Benchmark for BaDyFe2O5 (Pmma)

Volume. Calculations give 13.01 Å³/atom with r²SCAN+U and 13.45 Å³/atom with PBE+U. Measurements give 12.99 Å³/atom (diffraction).